Calculated properties

AlGaIn₂Sb₄ [Fmm2, #42] by vdW-DF -> mean atomic volume 35.3 A^3/atom
Ni₃FeLi₂O₈ [R3̄m, #166] by PBE (remark: doubtful) -> mean atomic volume 9.5 A^3/atom
Al₂PAs [R3m, #160] by PET-OMat-S (machine-learned potential) -> mean atomic volume 22.2 A^3/atom
Si₃Ge₃N₈ [Pm, #6] by MACE-MPA-0+D3(BJ) (machine-learned potential) -> mean atomic volume 11.4 A^3/atom
cubic strontium dichloride, Pbcn starting configuration by SevenNet-l3i5 (machine-learned potential) -> mean atomic volume 29.1 A^3/atom; vs experimental value: volume = 28.30 Å³/atom (diffraction)
GaInCu₂O₄ [C2/m, #12], external pressure of 2.5 GPa by PBEsol -> mean atomic volume 12.0 A^3/atom
In2PSb [R3m], -1.5% uniaxial strain along [0001] by vdW-DF-cx -> mean atomic volume 30.4 A^3/atom
Pb₃Se₂Te [Immm, #71] by WC -> mean atomic volume 30.7 A^3/atom
YLuO3 [P3m1], +3.6% biaxial strain in the (0001) plane by revTPSS -> mean atomic volume 13.3 A^3/atom
Ga₃InSe₃S [P3m1, #156] by r2SCAN+D3(BJ) -> mean atomic volume 24.9 A^3/atom
Ga2PAs [Ima2] by PBEsol -> mean atomic volume 21.3 A^3/atom
GeSi₃O₈ [P2/m, #10], biaxial ε∥ = -1%, (001) plane by rigid-ion Morse (force field) -> mean atomic volume 8.5 A^3/atom